First-principles data

HSE06@PBE predicts that a sheet of Sn3SeS5 has a calculated Eg^dir of 2.513 eV.

PBE gives KSbP₂O₈ (space group R3̄, #148) a calculated Eg^dir of 3.076 eV.

B3PW91 gives zinc-blende SiC a calculated Eg^dir of 6.368 eV. As measured, it has a smallest direct gap of 6.0 eV (3C, 298 K).

HSE06@PBE gives CsAu₃Se₂ (space group P3̄m1, #164) (under biaxial strain of -2.25% in the (101̄0) plane) a calculated Eg^dir of 2.173 eV.

GW (G0W0@PBE) predicts that YScAlN3 (space group P3m1) (+0.5% biaxial strain in the (0001) plane) has a calculated Eg^dir of 2.323 eV.

GW (G0W0@PBE) gives Mg₃ZnO₄ (space group Pm3̄m, #221) (under biaxial strain of +2% in the (001) plane) a calculated Eg^dir of 4.852 eV.

HSE06@PBE gives MgPbO₂ (space group P4mm, #99) a calculated Eg^dir of 3.229 eV.

PBE0@PBE predicts that Mg3Zn5SSe7 (space group Pm) (+3% biaxial strain in the (010) plane) has a calculated Eg^dir of 2.923 eV.

HSEsol gives BaPbTiO₄ (space group I4mm, #107) a calculated Eg^dir of 3.402 eV.

PBE predicts that Y₂HfSiO₇ (space group Cm, #8) (+1% [001] uniaxial strain, lateral dimensions fixed) has a calculated Eg^dir of 5.036 eV.

HSE06+D4 gives Cd2Cl3Br (space group P-6m2) a calculated Eg^dir of 2.400 eV.

HSE06 predicts that cubic RbGeI₃ has a calculated Eg^dir of 0.491 eV.

HSE06 gives Pb2ZrTiO6 (space group Pmm2) a calculated Eg^dir of 3.620 eV.

HSEsol gives CdSnO₂ (space group P4/nmm, #129) (at p = 2 GPa) a calculated Eg^dir of 1.883 eV.

GW (G0W0@PBE) gives cubic TlI (space group Pm3̄m, #221) a calculated Eg^dir of 2.718 eV. Measurements on TlI (Cmcm) find a band gap of 2.8 eV.

PW91 predicts that α-quartz GeO₂ (uniaxial strain ε = -0.75% along [112̄0]) has a calculated Eg^dir of 3.204 eV. In the lab, unstrained GeO2 (hexagonal, quartz type, P3121) shows a band gap of 6.6 eV.

r2SCAN predicts that In₄TeSe₂S (space group R3m, #160) (under biaxial strain of -2.25% in the (0001) plane) has a calculated Eg^dir of 0.703 eV.

PBE0@PBE gives NaLaHf₂O₆ (space group P4/mmm, #123) a calculated Eg^dir of 6.267 eV.

HSE06 gives HfSe2 (space group Pa-3) a calculated Eg^dir of 0.796 eV. As measured, HfSe2 (1T, P-3m1) has a smallest direct gap of 2.02 eV (reflectivity).

HSE06@PBE gives a sheet of CaPb3I8 (+0.75% biaxial strain in its plane) a calculated Eg^dir of 3.789 eV.

HSE06 gives Mg₂GeSnO₆ (space group Cc, #9) ((100)-plane biaxial strain: +1.5%, cell clamped out of plane) a calculated Eg^dir of 3.941 eV.

GW (G0W0@PBE) gives In2GaAlO6 (space group P-6m2) (-1.5% biaxial strain in the (0001) plane) a calculated Eg^dir of 3.538 eV.

PBE gives Zn₂SSe (space group P3m1, #156) a calculated Eg^dir of 1.592 eV.

r2SCAN+rVV10 gives 2H-SnS₂ (space group P3̄m1, #164) (under biaxial strain of +1% in the (0001) plane) a calculated Eg^dir of 2.133 eV. When unstrained SnS2 (CdI2 type, P-3m1) is measured, the smallest direct gap is 2.88 eV (single crystal, forbidden direct transitions, optical absorption).